O5 V2 [P6_3/m, No. 176] was studied in r2SCAN+D4, where its bulk modulus equals 40 GPa. Experimentally, O5 V2 (Pmmn) has a bulk modulus of 50 GPa.

Within HSE06+D3, Ag1 Cu1 I2 [I-42d, No. 122] is found to have a calculated least direct gap of 2.46 eV, a calculated band gap with spin-orbit coupling of 2.22 eV, a density of 5.91 g/cm³ and an energy above competing phases of 11 meV/atom.

The (211) surface of Ge1 O12 Sr4 Ti3 [P4/m, No. 83] was studied in r2SCAN, where its surface energy equals 1.24 J/m2.

Hf1 O2 [Pbca, No. 61] was studied in r2SCAN, where its volume equals 11.5 Å³/atom. In experiments on Hf1 O2 (P21/c), the volume is 11.53 Å³/atom (diffraction).

Mg2 O7 V2 [C2/c, No. 15] was studied in r2SCAN, where its energy of formation equals -2.77 eV/atom. In experiments on Mg2 O7 V2 (phase not stated), the formation enthalpy is -2842.2 kJ/mol, or -2.6779 eV/atom (298 K).

Within the study of doping limits (r2SCAN, against HSE06's band edges), Ga4 Li2 Mg5 Te12 [I-4, No. 82] is found to have a p-type doping limit above the valence-band top of 0.84 eV, a n-type doping limit below the conduction-band bottom of 0.84 eV and a lower doping limit of 0.84 eV.

Within r2SCAN+D4, B1 N1 [P6_3mc, No. 186] is found to have a bulk modulus of 397 GPa. In experiments on B1 N1 (F-43m), the bulk modulus is 377 GPa (synchrotron powder diffraction in a diamond anvil cell to 66 GPa).

Within SCAN, Al3 O6 V1 [R3, No. 146] is found to have a density of 4.27 g/cm³.

SrLaZnTaO6 [P21] was studied in r2SCAN, where its energy of formation equals -3.11 eV/atom.

Nb4V12Au8C11 [P3m1] was studied in r2SCAN, where its energy of formation equals -0.46 eV/atom.

Mn5GeB2 [I4/mcm] was studied in r2SCAN, where its largest atomic moment equals 2.68 μB, its magnetisation equals 1.44 T, its size of the spin polarisation at Fermi level equals 26 % and its lead of parallel spins over the best other order equals 39 meV per magnetic atom.

Within r2SCAN+rVV10, against HSE06's band edges, Cl substituting for O in Bi2 O16 Si1 Sr2 W3 [P-4, No. 81] is found to have a defect's donor level, below the conduction-band bottom of 1.03 eV and a defect's deepest level, from the nearer band edge of 1.03 eV.

Within r2SCAN, Cs1 N18 Sc2 Si6 W6 [Amm2, No. 38] is found to have a volume of 12.5 Å³/atom.

monoclinic Cu2SiS3 [Cc, No. 9] was studied in r2SCAN, where its energy of formation equals -0.54 eV/atom.

Within RPBE, the (010) surface of Nd2Rh2Al [Cmce] (remark: on (010), next to Al and Nd) is found to have a barrier to splitting adsorbed N2 in RPBE of 1.38 eV, a barrier to splitting gaseous N2 in RPBE of 0.68 eV, an energy of N2's fragments side by side in RPBE of -1.25 eV and a transition-state energy for splitting N2 in RPBE of 0.68 eV.

Ba1 Hf1 O8 V2 [C2/m, No. 12] was studied in HSE06, where its calculated band gap equals 4.67 eV.

Within PBEsol, Li2 Mg1 Ni2 [R-3m, No. 166] is found to have a bulk modulus of 64 GPa.

Within RPBE, the (013) surface of Co2 Si1 [Pnma, No. 62] is found to have an adsorption energy of H by RPBE of -0.59 eV, an adsorption energy of N by RPBE of -0.20 eV and an adsorption energy of H less that of N by RPBE of -0.39 eV.

Within r2SCAN, Hf4 S8 Zn1 [F-43m, No. 216] is found to have a net moment of 0.00 μB/atom.

C1 Hf3 O1 [R3m, No. 160] was studied in r2SCAN, where its bulk modulus equals 194 GPa.

Within PBEsol, CaTi4Sn3O12 [P-1] is found to have a density of 4.63 g/cm³.

Within r2SCAN, ZrCu4Al [F-43m] is found to have a bulk modulus of 149 GPa.

Pb13 S14 Tc1 [R-3, No. 148] was studied in r2SCAN+rVV10, where its volume equals 25.5 Å³/atom.

The (001) surface of Ge5 Mo1 Nb4 Sb5 [P4/n, No. 85] was studied in r2SCAN, where its surface energy equals 0.87 J/m2.

Within r2SCAN+rVV10, ordered Hg0.5Cd0.5As2O6 [C2/m, No. 12] is found to have an energy of formation of -1.33 eV/atom.

Ba1 Hf1 N2 [P4/nmm, No. 129] was studied in HSE06 with spin-orbit coupling where it matters, at 300 K, where its density-of-states mass of the holes in HSE06 equals 0.97 mₑ.

Cd2 In8 Pb1 Se20 Zn4 [P1, No. 1] was studied in HSE06, where its calculated least direct gap equals 1.20 eV.

Within r2SCAN, Mg1 S2 Zr1 [P6_3/mmc, No. 194] is found to have an electronic permittivity by r2SCAN of 12.79.

The (11-24) surface of N8 W5 [P6_3/mmc, No. 194] was studied in r2SCAN, where its surface energy equals 1.46 J/m2.

Fe3 Se4 [Fd-3m, No. 227] was studied in r2SCAN, where its density equals 5.67 g/cm³, its energy above competing phases equals 58 meV/atom, its cohesive energy equals 3.80 eV/atom and its states at Fermi level equals 0.79 per eV per atom. Experimentally, Fe3 Se4 (monoclinic, pseudo NiAs type, C2/m) has a density of 6.52 g/cm³ (powder, 293 K, X-ray density from cell, neutron diffraction).

Ga8SbBr8Cl7 [P1] was studied in rev-vdW-DF2, where its density equals 3.56 g/cm³.

Within G0W0 from r2SCAN, TlBa2LaHf4O12 [Pm] is found to have a calculated excess of the least direct gap over the band gap by G0W0, before the exciton of 0.17 eV.